tetragonal CaO9V4 [P4/n]; r²SCAN+U; shear modulus 47 GPa; Young's modulus 113 GPa
Zr5SiSb3 [P63/mcm]; DFT-r2SCAN; shear modulus 75 GPa; Young's modulus 186 GPa
orthorhombic GaNaO4Ti [Pmmn]; r²SCAN+U; shear modulus 37 GPa; Young's modulus 97 GPa
hexagonal AlMg14Zn [P-6m2]; DFT-r2SCAN; shear modulus 23 GPa; Young's modulus 59 GPa
trigonal CuTe2Y [P3m1]; r²SCAN+rVV10; shear modulus 27 GPa; Young's modulus 69 GPa
orthorhombic Cd4HgS5 [Cmc21]; DFT-r2SCAN; shear modulus 16 GPa; Young's modulus 45 GPa
orthorhombic Ag2GeSSe2 [Cmc21]; DFT-r2SCAN; shear modulus 13 GPa; Young's modulus 37 GPa
monoclinic C3CsMnN3S3 [P21/c]; r²SCAN+rVV10; shear modulus 7 GPa; Young's modulus 19 GPa
cubic Cu4DyHg [F-43m]; DFT-r2SCAN; shear modulus 53 GPa; Young's modulus 140 GPa
monoclinic As3BaFe3 [P21/m]; DFT-r2SCAN; shear modulus 24 GPa; Young's modulus 63 GPa
orthorhombic trititanium pentoxide (Ti3O5) [Cmcm]; DFT-r2SCAN; shear modulus 68 GPa; Young's modulus 183 GPa
monoclinic CuILa [C2/m]; r²SCAN+rVV10; shear modulus 12 GPa; Young's modulus 31 GPa
orthorhombic strontium pyroantimonate (Sr2Sb2O7) [Imma]; DFT-r2SCAN; shear modulus 89 GPa; Young's modulus 222 GPa
HfTa4C5 [I4/m]; DFT-r2SCAN; shear modulus 226 GPa; Young's modulus 550 GPa; vs measured: Ta0.8Hf0.2C (alloy, Fm-3m): Young's modulus 484 GPa (nanoindentation)
Mn6BP [C2]; DFT-r2SCAN; shear modulus 88 GPa; Young's modulus 203 GPa
tetragonal Lu2O2Pb [I4/mmm]; DFT-r2SCAN; shear modulus 33 GPa; Young's modulus 86 GPa